Computed values

LiRhBi (space group No. 194)
functional: r²SCAN
mean atomic volume: 18.1 Å³ per atom

defect chalcopyrite manganese thiogallate
functional: HSE
mean atomic volume: 22.3 Å³ per atom
expt.: MnGa2S4 (C2/c): volume = 20.77 Å³/atom (diffraction)

SiC4 (space group Pn-3m)
functional: r²SCAN
mean atomic volume: 17.6 Å³ per atom

WMo2Tc3Al (space group P4/nmm)
functional: r²SCAN
mean atomic volume: 14.9 Å³ per atom